First-principles data

When rhombohedral Cd2KMn2P3 (space group R-3m) is calculated with r2SCAN+rVV10, the formation energy is -0.4 eV/atom.
We ran r2SCAN+rVV10 on Cs5Rb3Ca4Cl16 (space group Pmc21) and found that its formation energy is -2.5 eV/atom.
We ran r2SCAN+U+rVV10 on orthorhombic iron orthovanadate (space group Cmcm) and found that its ρ is 4.02 g/cc and its E_hull (compound itself excluded from the hull) is -17 meV per atom. In experiments on FeVO4 (P-1), the density is 3.68 g/cm³.
We ran r2SCAN on Li8Sb2O8(O2) (space group P-1) and found that its ρ is 4.05 g/cc, its E_hull (compound itself excluded from the hull) is 46 meV per atom and its cohesion energy is 4.19 eV/atom.
We ran r2SCAN on tetragonal AuCsSbSn2 (space group I4mm) and found that its magnetic moment per atom is 0.0 Bohr magnetons per atom.
When triclinic F6PbSn2 (space group P-1) is calculated with DD-r2SCANH with spin-orbit coupling, the computed VBM–CBM gap is 5.1 eV.
We ran HSEsol on hexagonal In2P2Sr (space group P6_3/mmc) and found that its cell volume per atom is 26 Å³/atom. Experiment gives it a volume of 25.86 Å³/atom (90 K, diffraction).
When tetragonal chlorine(V) fluoride (space group I4) is calculated with HSE06, the computed lowest direct bandgap is 5.36 eV.
When Tl2TiCl5 (space group P4/mmm) is calculated with r2SCAN+U+rVV10, the formation energy is -1.5 eV/atom.
We ran r2SCAN on cubic LiNiPdSi (space group F-43m) and found that its computed VBM–CBM gap is 0.0 eV.
We ran r2SCAN+U on cubic IrK2MnO6 (space group Fm-3m) and found that its largest atom-resolved magnetic moment is 3.07 μB, its unsigned degree of spin polarisation at EF is 34 % and its magnetic energy difference ΔE = E_other − EFM (lowest-energy other order) is 26.9 meV per magnetic atom.
We ran r2SCAN+rVV10 on hexagonal Br2Cl12Pb7 (space group P-6) and found that its cell volume per atom is 27 Å³/atom.
We ran PBE on monoclinic B3CsS5 (space group C2) and found that its ρ is 2.41 g/cc, its E_hull (compound itself excluded from the hull) is 6 meV per atom and its cohesion energy is 4.50 eV/atom.
We ran r2SCAN on NiPt3O6 (space group Cmmm) and found that its largest atom-resolved magnetic moment is 1.66 μB, its magnetic polarization J is 0.00 T and its magnetic energy difference ΔE = E_other − EFM (lowest-energy other order) is -8 meV per magnetic atom.
When orthorhombic H2InRb (space group Cmcm) (gap: HSE06, wavelength: 589, thickness: 500) is calculated with r2SCAN with independent particles and HSE06's gap, where absorption reaches 1 per μm (remark: by direct transitions alone, 0.04 eV above the indirect gap), the photon energy at which the absorption coefficient reaches 1 μm⁻¹ is 1.52 eV.
When BaSrHf2O6 (space group Pmma) is calculated with r2SCAN, the magnetic moment per atom is 0.0 Bohr magnetons per atom.